Crystal & Space group & System & Theory & Calculated band gap [eV] & measured \\
\hline
SrSnS2 & Amm2 & - & TASK & 0.99 & - \\
Pd3Ni3GeSi5 & P4mm & ε_[110] = -2.4%, uniaxial & HSE12s & 0.00 & - \\
Zr5Ni4Al & P4/m & - & r2SCAN & 0.00 & - \\
SrSn2NiF8 & P2/m & - & HSE06 & 3.39 & - \\
HfPdPtAl & F-43m & - & HISS & 0.00 & - \\
MoTi5ZrN7 & R3m & - & PBEsol & 0.00 & - \\
fcc Ir & Fm-3m & +3% biaxial strain in the (110) plane, other dimensions held & MN12-SX & 0.00 & unstrained Ir (Fm-3m): band gap 0 eV (a metal, no gap) \\
ZrNb3WN5 & Imm2 & - & HSE06 & 0.00 & - \\
Hf2V3Mo2 & R-3m & - & HSE06 & 0.00 & - \\
Ca2Pt4AgSb3 & P-4m2 & - & HISS+SOC & 0.00 & - \\
BaYCu2Sn2 & P-3m1 & - & HSE06 & 0.00 & - \\
monoclinic Ga2S3 & Cc & +3.38% shear strain between [001] and [010] & r2SCAN0 & 3.95 & unstrained Ga2S3 (Cc): band gap 2.8 eV \\